We ran DFT-r2SCAN on AlAsO3 (R-3, #148) and found that its volume per atom is 13.1 A^3/atom.
When C2HfN4 (Pbcn, #60) is calculated with the study of doping limits (r2SCAN+rVV10, against HSE06's band edges), the n-type dopability limit below the conduction-band minimum (CBM) is 0.51 eV, the p-type doping limit above the VBM is 1.18 eV and the larger of the doping-limit offsets E_C − E_lim(n) and E_lim(p) − E_V is 1.18 eV.
We ran DFT-r2SCAN on Ba2O5Sc2 (Pbam, #55) and found that its enthalpy of formation is -3.43 eV atom⁻¹.
We ran r2SCAN0 on Ba9Ca17MnO27 (P3m1, #156) (remark: the magnetic order is undecided) and found that its net magnetic moment μ is 0.09 Bohr magnetons per atom.
We ran DFT-HSE06 on Hg2Ru2O7 (Fd-3m) and found that its calculated band gap is 1.09 eV.
When Heusler Co2FeGe is calculated with DFT-r2SCAN, the enthalpy of formation is -0.21 eV atom⁻¹. In experiments on it, the formation enthalpy is -46.39 kJ/mol (powder, 298 K, high-temperature direct synthesis calorimetry).
We ran DFT-r2SCAN on a (331)-oriented surface of Al26InP27 (F-43m, #216) (remark: may be polar) and found that its surface energy γ is 1.29 J/m^2.
We ran HSEsol on As16GaMg8Sn7 (I-4, #82) and found that its net magnetic moment μ is 0.00 Bohr magnetons per atom.
We ran DFT-r2SCAN on ThCo2Ge2 (I4/mmm) and found that its shear modulus is 75 GPa and its Young's modulus (Y) is 192 GPa.
We ran the study of doping limits (r2SCAN, against HSE06's band edges) on AlCd2CuS4 (Cm, #8) and found that its n-type dopability limit below the conduction-band minimum (CBM) is 0.87 eV, its p-type doping limit above the VBM is 0.16 eV and its lesser of the p-type doping limit above E_V and the n-type doping limit below E_C is 0.16 eV.
We ran r2SCAN+rVV10 on BiIn2GaS6 (P21/m) and found that its net magnetic moment μ is 0.00 Bohr magnetons per atom.
We ran r2SCAN+rVV10 on In3Sb3Tb10 (P-62m, #189) (without spin polarization) and found that its ρ is 8.46 g/cc and its DOS at the Fermi level is 0.633 per eV per atom.